Calculated properties

Formula & Space group & Case & Functional & Remark & Result & experimental value \\
\hline
NiSbSe & #198 & neutral antisite Se on the Ni sublattice, 24-atom host supercell, chemical potentials taken from the elemental phases & PET-OMat-S (machine-learned potential) & - & E_form 1.71 eV & - \\
Hf₂ZrS₆ & #12 & - & DFT (PBE) & - & hole effective mass m_h* harmonically averaged over directions 0.652 m0 & - \\
dicalcium germanide & #139 & substitutional La on the Ca site, doped at 1 in 16, biaxially strained by +1.5% in the (001) plane & SevenNet-l3i5 (machine-learned potential) & - & energy of substitution -0.20 eV & - \\
B₆C₃SeS₂ & - & free-standing 2D crystal & DFT (PBEsol) & - & electron band mass 0.47 m0 & - \\
SrCaPBr & #123 & neutral Br interstitial, 32-atom host supercell, chemical potentials taken from the elemental phases & DFT (PBE) & doubtful: it includes the strain energy of another functional's geometry & E_form 0.19 eV & - \\
rutile nickel fluoride & #136 & - & r2SCAN meta-GGA & - & calculated largest gap near E_F 2.958 eV; calculated HOMO-LUMO energy gap ΔE_HL 2.958 eV & band gap 9.0 eV \\
Sn₂PbGe₃Se₆ & - & free-standing 2D crystal & rSCAN & doubtful & electron affinity (EA) 3.66 eV & - \\
Cs₄Ag₃AuO₄ & #42 & - & SevenNet-l3i5 (machine-learned potential) & - & arithmetic mean of the Voigt and Reuss shear moduli 8.62 GPa; E_VRH 22.95 GPa; Γ-point frequency of the computational cell's topmost phonon branch 502.6 cm-1; formation energy referenced to the I4/mmm phases of CsAuO and CsAgO -5.830 meV per atom; isotropic Poisson ratio (VRH) 0.331; longitudinal sound speed in the polycrystalline material 2.515 km/s & - \\
Mg₃Pt₂Al & #227 & neutral vacancy on the Mg sublattice, 24-atom host supercell & DFT (PBE) & - & near-Fermi-level density of states (DOS, window half-width ≈ 0.4 eV) 0.375 states/eV per atom & - \\
(11-20)-oriented MgHgTe₂ surface & #160 & film 4.6 angstroms in thickness & HSE06@PBE & - & IP 5.91 eV & - \\
(101)-oriented PdPb₂ surface & #140 & film 4.4 angstroms in thickness & DFT (PBEsol) & - & near-Fermi-level density of states (DOS, window half-width ≈ 0.2 eV) 0.471 states/eV per atom & - \\
ZrSnTe4 & - & neutral Te vacancy (next to 1 Sn and 2 Zr) in a sheet, 36-atom cell & DFT (PBE) & doubtful & work function Φ 5.15 eV & - \\
(111)-oriented yttrium hexaboride surface & #221 & film 9.3 angstroms in thickness & DFT (PBEsol) & - & work function Φ 4.57 eV & YB6 (Pm-3m): work function 2.22 eV (thermionic emission) \\
(001)-oriented rock-salt hafnium nitride surface & #225 & film 6.7 angstroms in thickness & DFT-LDA & - & work function Φ 2.67 eV & HfN (Fm-3m): work function 3.7 eV \\
tetragonal silver indium selenide & - & neutral antisite Se on the Ag sublattice, 32-atom host supercell & HSEsol & doubtful & calculated largest gap near E_F 0.246 eV; calculated HOMO-LUMO energy gap ΔE_HL 0.246 eV & undoped AgInSe2 (I-42d): band gap 1.19 eV (optical transmission edge) \\
(10-10)-oriented W₂Ni₃Si surface & #194 & film 8.2 angstroms in thickness & DFT (PBE) & - & mean NN distance 2.420 angstrom; film thickness (nucleus to nucleus) 6.921 angstrom; minimum interatomic distance 2.297 angstrom & - \\